Simulation summary

With r2SCAN+rVV10, we obtain for AgCdCl3 [C2/m] an E(VB) − E(VB−1) of 0.00 eV.

Calculations on TaWO6 [Fm-3m] with r2SCAN yield a G of 105 GPa, an E-modulus of 274 GPa, a lateral contraction ratio ν of 0.30, a density ρ of 6.65 g/cm3, a bulk modulus of elasticity of 229 GPa and an A^U of 3.8.

Calculations on Y3Rh2Zn9 [Immm] with r2SCAN yield a formation enthalpy of -0.49 eV/atom.

With r2SCAN, we obtain for LaNi3Al9 [R32] an EFG V<sub>zz</sub> (La) of -1.41 ×10²¹ V/m², a quadrupole asymmetry parameter for lanthanum of 0.00, a size of the La NMR quadrupolar coupling C<sub>Q</sub> of 7.01 MHz, a highest La NQR frequency of 1.50 MHz, an EFG V<sub>zz</sub> (Ni) of 0.71 ×10²¹ V/m² and a quadrupole asymmetry parameter for nickel of 0.17.

Calculations on La(SO<sub>4</sub>)(OH) [P2<sub>1</sub>/c] with r2SCAN yield an E(VB) − E(VB−1) of 0.00 eV.

With r2SCAN, we obtain for La<sub>2</sub>Pd<sub>4</sub>Ge<sub>3</sub>Sb [P-4m2] a DOS at E<sub>F</sub> of 0.58 per eV per atom.

Calculations on La<sub>8</sub>Ir<sub>3</sub>PTe<sub>4</sub> [R-3m] with r2SCAN+rVV10 yield an absorption cross section per unit volume of a small sphere in water from 400 to 700 nm of 7.9 μm²/μm³ and an absorption cross section per unit volume of a small sphere in water from 700 to 1350 nm of 6.2 μm²/μm³.

Calculations on Y4Au5Zn3 [Pm] with r2SCAN yield an Au–Zn nearest-neighbor distance of 2.55 Å, a nearest-neighbour spacing d(Au–Au) of 2.75 Å and an Y–Au nearest-neighbor distance of 2.98 Å.

With r2SCAN, we obtain for Li<sub>6</sub>Be<sub>3</sub>(BO<sub>3</sub>)<sub>4</sub> [P-1] a G of 56.1 GPa, an E-modulus of 142 GPa, a lateral contraction ratio ν of 0.27, a density ρ of 2.37 g/cm3, a bulk modulus of elasticity of 91.4 GPa and an A^U of 1.7.

Calculations on CrVO4-type ferric vanadate with r2SCAN+U yield a bulk elastic modulus of 101 GPa. Experiment gives FeVO4 (P2/c) a bulk modulus of 174 GPa (high-pressure powder XRD).

Calculations on Mg<sub>2</sub>TiAu<sub>3</sub> [P4/mmm] with r2SCAN yield a number of 3d electrons per titanium atom in filled states of 2.9, a mean energy of the filled titanium 3d states measured from the Fermi level of -1.77 eV, a number of 5d electrons per gold atom in filled states of 9.7 and a mean energy of the filled gold 5d states measured from the Fermi level of -5.12 eV.

Calculations on C<sub>3</sub>H<sub>5</sub>LiO<sub>4</sub> [P2<sub>1</sub>/c] with r2SCAN+rVV10 shifted to the HSE06 gap yield a direct-transition absorption onset at α = 1 × 10⁴ cm⁻¹ of 6.95 eV, a calculated E<sub>onset</sub> − E<sub>g</sub> of 0.11 eV, a direct-transition absorption onset at α = 10 × 10⁴ cm⁻¹ of 7.10 eV, a direct contribution to the absorption coefficient at 589 nm of 0.00 per μm and a η<sub>max</sub> of an ideal 0.5 μm thick solar cell (direct transitions only) of 0.0 %.

Calculations on defect chalcopyrite CdAl<sub>2</sub>Te<sub>4</sub> with r2SCAN+rVV10 shifted to the HSE06 gap yield a calculated E<sub>onset</sub> − E<sub>g</sub> of 0.05 eV, a direct-transition absorption onset at α = 10 × 10⁴ cm⁻¹ of 3.33 eV, a direct contribution to the absorption coefficient at 589 nm of 0.00 per μm and a η<sub>max</sub> of an ideal 0.5 μm thick solar cell (direct transitions only) of 9.8 %.

With r2SCAN+rVV10, we obtain for Rb<sub>3</sub>K<sub>4</sub>O<sub>2</sub>I<sub>3</sub> [Immm] a calculated band gap of 1.29 eV.

Calculations on Ti<sub>3</sub>Ga<sub>2</sub>N [P4<sub>1</sub>32] with r2SCAN yield a plasma frequency ω<sub>p</sub> of 2.33 eV, a v<sub>F</sub>,rms of 2.05 ×10⁵ m/s and a ρ·λ of 21.6 ×10⁻¹⁶ Ω m².

With r2SCAN, we obtain for Sc<sub>4</sub>Zr<sub>2</sub>S<sub>9</sub> [P-3c1] an EFG V<sub>zz</sub> (Zr) of -8.40 ×10²¹ V/m², a quadrupole asymmetry parameter for zirconium of 0.00, a size of the Zr NMR quadrupolar coupling C<sub>Q</sub> of 35.7 MHz and a highest Zr NQR frequency of 10.7 MHz.

With r2SCAN, we obtain for NaBrO3 [P213] an average net Bader charge per Na atom of 0.90 e, an average net Bader charge per Br atom of 2.13 e and an average net Bader charge per O atom of -1.01 e.

Calculations on C<sub>4</sub>H<sub>14</sub>O<sub>6</sub>P<sub>2</sub>Sn [P2<sub>1</sub>/c] with r2SCAN+rVV10 shifted to the HSE06 gap yield an index of refraction at 589 nm for light polarized 3° from the c-axis of 1.60, a refractive index n<sub>b</sub> at 589 nm of 1.62 and a RI at 589 nm (almost normal to the bc plane) of 1.65.

With r2SCAN+rVV10, we obtain for NaTc<sub>12</sub>Br<sub>25</sub> [P-1] a formation enthalpy of -0.56 eV/atom.

Calculations on Pd<sub>2</sub>AuBi<sub>2</sub> [P4/mbm] with r2SCAN yield a plasma frequency ω<sub>p</sub> of 4.49 eV, a v<sub>F</sub>,rms of 7.20 ×10⁵ m/s, a ρ·λ of 18.2 ×10⁻¹⁶ Ω m², a plasma frequency along the direction where it is lowest of 4.12 eV, a ħω_p (max) of 5.15 eV and an electrical resistivity times electron mean free path (ρ·λ) for transport along the best axis of 14.6 ×10⁻¹⁶ Ω m².

With r2SCAN+rVV10, we obtain for In<sub>2</sub>ZrS<sub>3</sub> [P2<sub>1</sub>/m] an average Bader volume of In of 26.9 Å³, an average Bader volume of Zr of 12.5 Å³ and an average Bader volume of S of 26.9 Å³.

With r2SCAN, we obtain for PmAlH6 [R-3m] an electron mass m* in the basal (ab) plane of 0.24 m_0 and an electron mass parallel to the c-axis of 0.96 m_0.

Calculations on Ba<sub>2</sub>NiIrSi<sub>2</sub> [P-4m2] with r2SCAN+rVV10 yield a calculated band gap of 0.00 eV.

With r2SCAN, we obtain for Ti<sub>6</sub>Co<sub>2</sub>Ir [Immm] an average volume per atom of 15.1 Å^3/atom.